Simulation summary

We ran hybrid DFT (HSE06) on InB3P2Sb2 (space group P-4m2) and found that its formation enthalpy is 0.17 eV per atom.
We ran DFT (PBEsol) on Be2Cd2HgS5 (space group R3m) and found that its atomic volume is 20.3 A^3/atom.
We ran hybrid DFT (HSE06) on Ti3MoRu2 (space group P4/mmm) and found that its calculated bandgap is 0.00 eV.
When ordered Rb0.5Na0.5Mg0.25Zn0.75P (space group Fmm2) is calculated with PET-OMAD-S (machine-learned potential), the compression modulus is 25 GPa.
We ran DFT (PBEsol) on Sc2InN3 (space group P-3m1) ([0001] axis strained uniaxially by -0.5%) and found that its wavenumber of the lowest-lying optical phonon at the Brillouin zone centre (negative if imaginary) is 121.2 cm^-1, its direction-averaged lattice contribution to the thermal conductivity at 300 K is 13.09 W m-1 K-1, its κ_lat ⊥ c at 300 K is 14.42 W m-1 K-1, its lattice thermal conductivity κ_L along c at 300 K is 10.43 W m-1 K-1 and its average κ_L at 300 K (isotopically pure) is 13.10 W m-1 K-1.
When Pd3Au (space group I4/mmm) ((100) biaxial strain, ε = -0.75%) is calculated with EAM (force field) (remark: without LO-TO splitting), the maximum zone-center phonon frequency (no LO-TO splitting) is 193 cm^-1.
When WPt2 (space group Immm) (uniaxial ε_[100] = -2.25%, ε_⊥ = 0) is calculated with r2SCAN+SOC, the calculated bandgap is 0.00 eV.
We ran hybrid DFT (HSE06) on ordered SrCaMgSb1.5As0.5 (space group Cm) and found that its maximum zone-centre vibrational frequency of the computational cell is 268.6 cm^-1.
When Ca2ThS4 (space group Cmmm) (uniaxial ε_[001] = -4.5%, ε_⊥ = 0) is calculated with DFT (r2SCAN), the E(ε) − E(0) is 19.35 meV atom⁻¹ and the uniaxial tensile stress (negative in compression) is -5.152 GPa.
We ran LC-ωPBE+SOC on HfTiN2S (space group I4mm) ((001) biaxial strain, ε = -1%) and found that its wavenumber of the lowest-lying optical phonon at the Brillouin zone centre (negative if imaginary) is 43.73 cm^-1.
When RbYTe2 (space group R3m) is calculated with TASK, the m_e* is 0.63 m_e.
When Ga3NP2 (space group I-4m2) ([001] axis strained uniaxially by -2%) is calculated with DFT (r2SCAN), the atomic volume is 16.8 A^3/atom.
When BeZnSnSiAs4 (space group I-4) is calculated with r2SCAN+D3(BJ) (remark: doubtful: it includes the strain energy of another functional's geometry), the formation enthalpy is -0.24 eV per atom.
When ordered MgAs0.5P3.5 (space group P1) ((001) biaxial strain, ε = -1%) is calculated with DFT-LDA, the calculated bandgap is 0.15 eV.
When dhcp Au (initialized in the P63/mmc phase) is calculated with DFT-LDA (remark: doubtful), the mean carrier speed at the Fermi energy is 13.45 10⁵ m/s.
We ran DFT (PBEsol) on V2O5 (space group C2/m) and found that its atomic volume is 14.1 A^3/atom. In experiments on V2O5 (C2/m), the volume is 12.42 Å³/atom (diffraction).